DFT results

formula, space group, case, functional, work function [eV], lab value
NaCl-type ThS (110), -, slab thickness = 8.0 Å, r2SCAN+SOC, 3.10, "ThS (Fm-3m): work function = 3.4 eV (Richardson value, A = 100 A/cm2K2, thermionic emission)"
Sc2PtZn, -, "(110) slab, with a thickness of about 9 Å", PW91, 3.66, -
lautite (CuAsS), Pnma, "(010) surface, 7.5 Å film", rSCAN, 5.25, -
NbSe2, P6_3/mmc, "ultrathin sheet, 2 monolayers", PBE+D3(BJ), 5.56, NbSe2 (P63/mmc): work function = 5.9 eV
W2Mo (10-10), P-3m1, slab thickness = 3.8 Å, PBE, 4.26, -
VReSi4, -, "(100) slab, t_film ≈ 8 Å, surface ∥ parent {001}_tet", PBE, 4.47, -
ordered Nb0.5Ta0.5SSe, -, ultrathin sheet, PBE+SOC, 5.70, -
Sc3In, -, "(111) slab, approx. thickness 8 Å, Al instead of the outermost In", PBE, 3.17, -
CoCu (10-10), P-3m1, slab thickness = 8.7 Å, RPBE, 4.47, -
TaAl, P-6m2, "(11-20) surface, 5.9 Å film", PBE, 3.83, -
C38-type MnAlGe (100), -, slab thickness = 5.8 Å, PBEsol, 4.64, -
Hf4CN3, C2/m, "(010) surface, 4.8 Å film", PBE, 3.58, -
D022 Ni3Nb (100), -, slab thickness = 7.3 Å, r2SCAN, 4.54, -
Ti3GaAl2 (001), P2/m, slab thickness = 13.9 Å, LDA, 4.57, -
B2 CoGa (110), Pm-3m, slab thickness = 6.1 Å, PBE, 4.78, -
ordered Ta0.5Nb0.5Te4 (100), P422, slab thickness = 19.9 Å, RPBE, 4.49, -